Simulation summary

rhombohedral GaCuC2O6 [R-3] | revPBE (remark: doubtful) | reciprocal of the direction-averaged inverse hole effective mass: 4.787 m_e
KSnI2Br [Amm2], at 1.5 GPa | PET-OMat-S (machine-learned potential) | V/N: 43.4 Å³ per atom
spinel Ga2MgO4 [Fd-3m] | PW91 | V/N: 10.8 Å³ per atom
monoclinic InGa2Al3P6 (indium gallium aluminum phosphide) [Cm], ε = +1.6% along [001], all other strain components zero | DFT-PBEsol | electron effective mass: 0.34 m_e
zinc-blende InP, ε = -3% along [110], all other strain components zero | DFT-PBE | min. optical phonon freq. at Γ (imag. as negative): 291.3 cm-1
zinc-blende InSb [F-43m], +3% biaxial strain in the (001) plane | PET-OMat-S (machine-learned potential) | min. optical phonon freq. at Γ (imag. as negative): 154.6 cm-1
hexagonal NbAs (niobium arsenide) [P6_3/mmc] | DFT-PBE | mass density: 7.741 g/cc | average nearest-neighbor distance: 2.651 angstrom | unit cell dimension a: 3.439 angstrom | cell length c: 7.028 angstrom | average nearest-neighbor distance at the 6-coordinate As site: 2.651 angstrom; vs expt.: NbAs (tetragonal, I41md): density = 7.93 g/cm³
hexagonal CdS | GW (G0W0 from PBE) | calculated band gap: 1.96 eV; vs expt.: band gap = 2.42 eV (bulk)
monoclinic HfNbO4 (hafnium niobium oxide) [Pc] | MS2 | DOS within ~0.4 eV of EF: 0.394 states/eV per atom
orthorhombic BiCu2LaBa2O7 [Pmm2] | MACE-MPA-0 (machine-learned potential) | V/N: 15.7 Å³ per atom
rhombohedral VMoN2 (vanadium molybdenum nitride) [R-3m], lattice parameters set to TaMoN2 values | DFT-PBE | net spin moment: 0.34 μ_B/atom
orthorhombic PdNiGe (palladium nickel germanide) [Amm2] | DFT-PBE | DOS within ~0.2 eV of EF: 0.280 states/eV per atom
trigonal Ti3WCN3 [P3m1], +1.5% [11-20] uniaxial strain | DFT-PBE | V/N: 10.3 Å³ per atom
rhombohedral ordered CdSe0.5Te0.5 [R3m] | PET-MAD-S 1.6 (machine-learned potential) | V/N: 32.0 Å³ per atom
Zr3TiN2 [Amm2] | DFT (LDA) | DOS within ~0.4 eV of EF: 0.531 states/eV per atom
W2CrS6O3 [Cmmm] | PET-OMat-S (machine-learned potential) (remark: doubtful: it relaxed to a cell whose proportions differ from the given one's by over 8%; without LO-TO splitting) | maximum zone-center phonon frequency (no LO-TO splitting): 645 cm-1
ZrTa2WC4 [Cmmm], +3% biaxial strain in the (010) plane | DFT-PBE | V/N: 12.0 Å³ per atom
orthorhombic Pd-In compound Pd5In3 [Pbam] | DFT-PBE | unit cell dimension a: 5.749 angstrom | cell length b: 11.32 angstrom | cell length c: 4.244 angstrom | mass density: 10.53 g/cc | average nearest-neighbor distance: 2.769 angstrom | shortest Pd–neighbor distance in the first coordination shell: 2.724 angstrom; vs expt.: a = 5.6, b = 11.02, c = 4.239 Å (diffraction, on the paper's own axes)
tetragonal ZrNbO4 (zirconium niobium oxide) [P-4m2] | DFT-PBEsol | DOS within ~0.2 eV of EF: 0.635 states/eV per atom
B2 NiAl | MACE-MPA-0 (machine-learned potential) | V/N: 12.0 Å³ per atom; vs expt.: volume = 11.96 Å³/atom (diffraction)
trigonal Ru6CN2 [P312] | SevenNet-0 (machine-learned potential) (remark: doubtful: it relaxed to a cell whose proportions differ from the given one's by over 8%) | V/N: 11.4 Å³ per atom
rhombohedral PbGeBr2I2 [R-3m] | rev-vdW-DF2 | heat of formation: -0.84 eV atom⁻¹
hexagonal CaCuP (calcium copper phosphide) [P6_3/mmc], under biaxial strain of -1.5% in the (0001) plane | DFT (r2SCAN) | V/N: 18.0 Å³ per atom
cubic Ac-Zn-Sn compound Ac2ZnSn [Fm-3m] | DFT (LDA) | DOS within ~0.2 eV of EF: 0.855 states/eV per atom | mean carrier speed at the Fermi energy: 3.733 10⁵ m/s